Calculated properties

compound, symmetry, case, method, result, experiment
Hf2 Nb1 S12 V5, "P1, No. 1", "biaxially strained by +3.6% in the (001) plane, cell otherwise fixed", DFT-HSE06, mean NN distance 2.353 Å; shortest bond length from Nb to its first coordination sphere 2.396 Å; longest Nb bond length in the first coordination shell 2.898 Å, -
Zr3Co2In3, P-62m, -, DFT-r2SCAN, cell length a 7.258 Å; cell parameter along the c axis 3.297 Å; D_calc 8.127 g/cm^3; mean NN distance 2.766 Å, -
Br6 Cs1 In2 Rb1, "Cm, No. 8", -, DFT-r2SCAN, highest zone-center phonon frequency of the computed cell 230.4 cm⁻¹; formation energy referenced to the Imm2 phases of CsInBr3 and RbInBr3 0.833 meV per atom, -
rhombohedral LaGaO3, -, at 15 GPa, DFT-r2SCAN, cell volume per atom 11 Å³/atom, LaGaO3 (R-3c) at ambient pressure: volume 11.91 Å³/atom (diffraction)
Al4 Nb1 Ti3, "C2, No. 5", -, DFT-HSE06, calculated bandgap energy 0.0 eV, -
Ba3 In2 O5 Se1, "P4/mmm, No. 123", -, SevenNet-0 (machine-learned potential), B0 66 GPa, -
Al1 Ba2 O6 Ta1, "Fm-3m, No. 225", -, DFT-PBEsol, electron effective mass 0.84 m_0, -
Ag1 Au5 Zn1, "P4/mmm, No. 123", -, PET-OMAD-S (machine-learned potential), Hill shear modulus 29.17 GPa; Young's modulus (Voigt–Reuss–Hill average) 81.67 GPa; second-order elastic constant C11 166.7 GPa; second-order elastic constant C12 130.5 GPa; second-order elastic constant C13 123.7 GPa; second-order elastic constant C33 144.5 GPa, -